First-principles data

Task: estimate the LDA result for Au2CuAl (space group P4/mmm).
Answer: mean density of states in a window of roughly ±0.2 eV centred on EF 0.264 states/eV per atom, mean magnitude of the group velocity on the Fermi surface 11.04 10⁵ m/s, G_VRH 31.98 GPa, VRH Young's modulus 90.31 GPa, elastic constant C11 247.2 GPa and elastic constant C12 102.6 GPa

Q: What does PET-OMat-S (machine-learned potential) give for 4H-zinc sulphide (space group #186) (at 7.5 GPa)?
A: The average volume per atom is 18.5 Å³ per atom.
When ZnS (4-layer polytype, P63mc) at ambient pressure is measured, the volume is 19.81 Å³/atom (diffraction).

Task: estimate the PBEsol result for Li2AlGaI8 (space group #5) (+1.5% uniaxial strain along [001]).
Answer: lowest zone-center optical phonon frequency (negative if imaginary) 21.36 cm⁻¹, direction-averaged optical dielectric constant 3.768 and n∞ (orientational average) 1.941

Task: estimate the AM05 result for AlTe (aluminum monotelluride) (space group #225) (on the lattice of GaTe) (remark: without LO-TO splitting).
Answer: ω_max(Γ) 142 cm⁻¹